First-principles data

Formula, Space group, System, expt., Theory, Volume [Å3/atom]
sperrylite (platinum diarsenide), -, -, volume = 17.70 Å³/atom (diffraction), r2SCAN, 18.1
cadmium indium sulfide (CdIn2S4), "I-4, no. 82", -, CdIn2S4 (Fd-3m): volume = 22.48 Å³/atom (diffraction), MACE-MPA-0 (machine-learned potential), 27.0
TaWS2Se2, "P3m1, no. 156", -, -, PBE+D3(BJ), 19.3
strontium gallium tantalate (Sr2GaTaO6), "I4/m, no. 87", -, "volume = 12.27 Å³/atom (298 K, diffraction)", LDA, 11.9
Hf2W2C3, "R-3m, no. 166", -, -, PBE, 12.8
Er2DyCo3Al8, "Immm, no. 71", -, -, PBE, 17.5
Mn2PtNi5, "Pmmm, no. 47", -, -, PET-OMat-S (machine-learned potential), 11.9
HfZr, Pm-3m, -, -, SCAN, 22.0
33R-silicon carbide, -, -3% axial strain in the [11-20] direction, unstrained SiC (P3m1): volume = 10.35 Å³/atom (diffraction), PET-OMat-S (machine-learned potential), 10.3
TaNb2CN2, Immm, -, -, PBE, 10.9
PtSn, Pm-3m, -, PtSn (P63/mmc): volume = 19.78 Å³/atom (diffraction), PBEsol, 18.4
TaMo2N3, "P-6m2, no. 187", +1% axial strain in the [0001] direction, -, PET-OMat-S (machine-learned potential), 10.4
NbVN2, "P3m1, no. 156", -, -, PET-OMAD-S (machine-learned potential), 9.6
YInGa2Al2P6, Cm, -2.4% biaxial strain in the (010) plane, -, MACE-MPA-0 (machine-learned potential), 22.6
Cd2SSe, "P3m1, no. 156", +1% axial strain in the [0001] direction, -, Stillinger-Weber (force field), 26.4
zirconium dioxide (ZrO2), "P42/nmc, no. 137", "(001) biaxial strain, ε = -2.4%", unstrained ZrO2 (P42/nmc): volume = 11.16 Å³/atom (diffraction), CHGNet 0.3.0 (machine-learned potential), 11.4
Au3Ga3Sn2, Pmm2, -, -, PBE, 23.5
Ga4P2AsSb, Pmm2, +2% biaxial strain in the (100) plane, -, GFN1-xTB (tight binding), 25.0
ScTaO4, I-4m2, -, -, PBEsol, 13.1
ScInN2, R-3m, -, -, r2SCAN, 12.1
Ti2TaCu3, "P3m1, no. 156", at 15 GPa, -, PET-MAD-S 1.6 (machine-learned potential), 13.3
AlCu, "R-3m, no. 166", +0.5% axial strain in the [0001] direction, unstrained AlCu (C2/m): volume = 14.03 Å³/atom (diffraction), EAM (force field), 13.0
TlAlPAs, "Pmm2, no. 25", -, -, BLYP, 27.7
CoNi2Al3, "P4/mmm, no. 123", "(001) biaxial strain, ε = +1%", -, PBEsol, 11.8
Cd3SSe2, "P-3m1, no. 164", -, -, PET-MAD-S 1.6 (machine-learned potential), 22.0
InGaO3, C2/m, -, InGaO3 (P63/mmc): volume = 11.42 Å³/atom (diffraction), r2SCAN, 11.5
AuPdSn2, "P-3m1, no. 164", -, -, PBE, 22.0
In5P2As3, "Imm2, no. 44", -, -, r2SCAN, 27.4
NbMo2, "Fmmm, no. 69", -, -, PBE, 16.5
Cu2Co3Ni3, "R-3m, no. 166", -, -, PET-OMat-S (machine-learned potential), 11.1
Ti4Si3Ge, "P2/m, no. 10", +0.75% axial strain in the [100] direction, -, PBE, 15.2
AuCu2In3, "P-3m1, no. 164", -, -, PET-OMat-S (machine-learned potential), 20.7